First-principles data

Al1 Ga3 O6 (space group No. 146), +2% (0001) biaxial strain by GFN1-xTB (tight binding) → volume 10.6 Å³ per atom
Cu1 F2 Na1 (space group No. 123) by PET-MAD-S 1.6 (machine-learned potential) → volume 11.6 Å³ per atom
Re1 S8 Sn2 Ta1 (space group No. 25) by r2SCAN+D3(BJ) → volume 20.9 Å³ per atom
SnGe5Si2 (space group R3m), at 1.5 GPa by PBE → volume 23.8 Å³ per atom
4H-Au by PBEsol (remark: doubtful) → volume 17.3 Å³ per atom; vs experiment: Au (Fm-3m): volume 16.96 Å³/atom (diffraction)
Ge5 Sn3 (space group No. 156) by PBE+D3 → volume 28.3 Å³ per atom
Cd3 Se4 Zn1 (space group No. 4), +1% strain applied along the [001] axis by PBEsol → volume 26.7 Å³ per atom
Si2 Y1 (space group No. 191) by r2SCAN → volume 19.1 Å³ per atom; vs experiment: volume 17.71 Å³/atom (diffraction)
B1 ScN, +1.5% (001) biaxial strain by PBEsol → volume 11.4 Å³ per atom; vs experiment: unstrained ScN (Fm-3m): volume 10.94 Å³/atom (diffraction)
CaCu5-type LaNi5 (space group No. 191) by SevenNet-l3i5 (machine-learned potential) → volume 14.2 Å³ per atom; vs experiment: volume 14.42 Å³/atom (diffraction)
C1 N2 Ti3 (space group No. 164), +1.5% (0001) biaxial strain by CHGNet 0.3.0 (machine-learned potential) → volume 9.9 Å³ per atom
Al3 Ga1 N4 (space group No. 215), -1% (001) biaxial strain by PBEsol → volume 10.6 Å³ per atom